Calculated properties

Task: estimate the PBEsol+SOC result for the (110) surface of Mn2CoZn in F-43m (4.0 Å film).
Answer: maximum site-projected spin moment 3.750 μ_B and largest single-atom μ_orb (magnitude) 0.060 μ_B

Q: What does r²SCAN+rVV10 give for orthorhombic magnesium vanadium oxide MgVO3 in Cmcm, No. 63?
A: The maximum site-projected spin moment is 0.788 μ_B.

Q: What does r2SCAN give for tetragonal sodium cobalt oxide Na3CoO2 in P4_2/mnm, No. 136?
A: The maximum site-projected spin moment is 1.739 μ_B.

Task: estimate the TM result for monoclinic silver manganese oxide AgMnO2 in C2/m, No. 12 (remark: not the ground state).
Answer: maximum site-projected spin moment 3.642 μ_B

Task: estimate the HISS result for a (001)-oriented surface of VLiSi2O6 pyroxene (9.9 Å thick layer).
Answer: maximum site-projected spin moment 1.618 μ_B

Task: estimate the r²SCAN+rVV10 result for an isolated sheet of trigonal CrSCl in P3m1, No. 156 (N = 2 layers).
Answer: maximum site-projected spin moment 2.919 μ_B and element-resolved orbital moment for the most magnetic element -0.013 μ_B

Task: estimate the PBEsol result for triclinic copper manganese gallium sulfide CuMnGaS3 in P1, No. 1.
Answer: maximum site-projected spin moment 4.130 μ_B

Q: What does HSE06 give for a (11-20)-oriented film of lithium cerium copper phosphide LiCeCu2P2 (approximately 8 Å thick)?
A: The maximum site-projected spin moment is 0.975 μ_B.

Q: What does r²SCAN+rVV10 give for a (10-10)-oriented surface of rhombohedral silver lead manganese chloride Ag2PbMnCl6 in R-3, No. 148 (7.7 Å thick layer) (remark: doubtful: the result may have an error that comes from the set-up or the analysis)?
A: The maximum site-projected spin moment is 4.501 μ_B.

Q: What does r2SCAN give for tetragonal Mn-Sn compound MnSn2 in I4/mcm, No. 140?
A: The maximum site-projected spin moment is 3.771 μ_B.
Measurements on it find an ordered moment of 2.33 μB (for Mn, neutron diffraction).

Task: estimate the r²SCAN+rVV10 result for monoclinic Ag6Sc2As4O15N in Cm, No. 8.
Answer: maximum site-projected spin moment 0.638 μ_B

Task: estimate the r2SCAN result for cubic francium iron fluoride Fr3FeF6 in Fm-3m, No. 225.
Answer: maximum site-projected spin moment 4.174 μ_B

Task: estimate the mBEEF result for a neutral cadmium vacancy defect (site 2 of 3) in trigonal magnesium cadmium selenide MgCd3Se4 in P3m1, No. 156 (supercell size: 32 atoms).
Answer: maximum site-projected spin moment 0.337 μ_B

Task: estimate the r²SCAN+rVV10 result for a (110)-oriented surface of tetragonal Fe-Pt-Zn compound FePt5Zn4 in P4/mmm, No. 123 (6.0 Å thick layer).
Answer: maximum site-projected spin moment 3.500 μ_B

Task: estimate the HSE06 result for MnCu3N in Pm-3m.
Answer: maximum site-projected spin moment 4.437 μ_B

Task: estimate the PBEsol result for a (010)-oriented surface of monoclinic sodium chromium fluoride Na2CrF4 in P2_1/c, No. 14 (14.0 Å thick layer).
Answer: maximum site-projected spin moment 3.164 μ_B

Task: estimate the CAM-B3LYP result for molybdenum on the zinc site in tetragonal copper zinc tin sulfide Cu2ZnSnS4 in I-42m, No. 121 (1/5 substitution).
Answer: maximum site-projected spin moment 1.014 μ_B

Task: estimate the HSE12s result for the (110) surface of Cs2LiFeCl6 in Fm-3m (14.1 Å film) (remark: not the ground state).
Answer: maximum site-projected spin moment 4.222 μ_B

Task: estimate the r2SCAN result for a (001)-oriented surface of tetragonal lithium uranium nitride LiUN2 in I4_1/amd, No. 141 (5.5 Å thick layer).
Answer: maximum site-projected spin moment 1.077 μ_B

Task: estimate the r²SCAN+rVV10 result for trigonal barium osmium cobalt oxide BaOsCoO6 in P312, No. 149.
Answer: maximum site-projected spin moment 0.533 μ_B

Q: What does PBEsol give for the (11-20) surface of RbLiRuF6 in P312 (7.9 Å film)?
A: The maximum site-projected spin moment is 2.201 μ_B.

Task: estimate the PBEsol result for rhombohedral strontium gadolinium oxide Sr3Gd4O9 in R3, No. 146.
Answer: maximum site-projected spin moment 6.841 μ_B

Task: estimate the HISS result for a (100)-oriented surface of tetragonal neptunium palladium germanide NpPd2Ge2 in I4/mmm, No. 139 (8.2 Å thick layer) (remark: doubtful: the result may have an error that comes from the set-up or the analysis).
Answer: maximum site-projected spin moment 3.890 μ_B

Task: estimate the LDA result for Al5B20CN24 in P1.
Answer: maximum site-projected spin moment 0.266 μ_B